DFT-r2SCAN gives Ge₃Se₆Sn₂ [C2, #5] a D_calc of 5.507 g/cm³, an average nearest-neighbor distance ⟨dNN⟩ of 2.656 Å, an a of 6.919 Å, a lattice parameter b of 12.11 Å, a lattice parameter c of 7.054 Å and a cell angle beta (conventional cell) of 108.5 degrees.

PET-MAD-S 1.6 (machine-learned potential) predicts that HfRu2P2 [I4/mmm] has a volume per atom of 14 Å³ per atom.

optB88-vdW gives Ni₂Sc₂Zn [Immm, #71] a calculated band gap Eg of 0.0 eV.

TASK gives BeLiP [R3̄m, #166] a harmonic mean of the directional hole effective masses of 0.372 mₑ.

DFT-r2SCAN predicts that CaCl₆GeNa₂ [R3, #146] (biaxial ε∥ = -2.25%, (0001) plane) has a calculated smallest direct gap of 4.450 eV.

DFT (LDA) predicts that Ge₂MoSi₂Ti [Amm2, #38] (-1% uniaxial deformation along [001]) has a volume per atom of 14 Å³ per atom.

DFT-r2SCAN predicts that FeCo2Ga [Fm-3m] (+1.6% biaxial strain in the (001) plane) has a calculated band gap Eg of 0.0 eV. In experiments on unstrained FeCo2Ga (Fm-3m), the band gap is 0 eV (metallic, no gap).

HLE17 gives Cd4SSeTe2 [Pmm2] a calculated band gap Eg of 0.0 eV.

OFR2 gives Ba3V2O8 [R-3m] a volume per atom of 15 Å³ per atom. As measured, Ba3V2O8 (R-3m) has a volume of 15.79 Å³/atom (diffraction).

DFT-PBEsol gives pyrite-type O₂Sn [Pa3̄, #205] (-0.5% uniaxial deformation along [111]) a minimum optical phonon frequency ω_min at the Γ point (imaginary modes negative) of 93.02 cm-1.

DFT-PBEsol gives CaGa₂N₄Zn₂ [Cm, #8] a harmonic mean of the directional hole effective masses of 0.420 mₑ, a Voigt–Reuss–Hill shear modulus of 53.44 GPa, a VRH-averaged elastic modulus E of 141.6 GPa, a polycrystalline Poisson's ratio ν (Hill average) of 0.325 and a longitudinal sound velocity vl (polycrystalline) of 6.079 km/s.

DFT-PBEsol gives Ba₂N₆TaV [Amm2, #38] a largest normal-mode wavenumber at the simulation cell's Brillouin-zone center of 1181 cm-1.

DFT-r2SCAN gives Hf3VN [Pm-3m] (on the lattice of Hf3TiN) a degree of spin polarisation around EF of -22.23 %.

DFT (LDA) gives PtTe₄Ti [P3̄m1, #164] a DOS within ~0.2 eV of EF of 0.438 states/eV per atom.

DFT-r2SCAN gives AlAs₂Sb [Cm, #8] a DOS within ~0.2 eV of EF of 0.194 states/eV per atom.

r2SCAN+SOC predicts that CdI₆Sn₂ [C2/m, #12] (+1% strain along [100], no Poisson relaxation) has a calculated band gap Eg of 1.8 eV.